Simulation summary

Sn₂Zn₆La₂Ge (Amm2, #38) was studied in DFT-PBEsol, where its formation enthalpy equals -0.40 eV per atom.

Within PET-OMat-S (machine-learned potential), Si₃GeSn₂ (Imm2, #44) is found to have a formation enthalpy of 0.13 eV per atom.

Within PBE+D3(BJ), a freestanding sheet of As₂Se₃ (C2/m, #12) (layer number N = 1) is found to have a formation enthalpy of -0.02 eV per atom.

CdZnBa₂O₂Se₂ (Pm, #6) was studied in DFT-PBE, where its formation enthalpy equals -1.58 eV per atom.

Within DFT-PBEsol, orthorhombic PtGe is found to have a formation enthalpy of -0.51 eV per atom. Measurements on PtGe (Pnma) find a formation enthalpy of -90.79 kJ/mol (direct synthesis calorimetry).

Within AM05, Tl2ZnICl3 (P21) is found to have a formation enthalpy of -1.12 eV per atom.

La₂Mg₁₇ (P6₃/mmc, #194) was studied in DFT-PBE, where its formation enthalpy equals -0.08 eV per atom.

Within DFT-PBEsol, Al₃GaB₂N₆ (Cm, #8) (remark: doubtful: it includes the strain energy of another functional's geometry) is found to have a formation enthalpy of -1.09 eV per atom.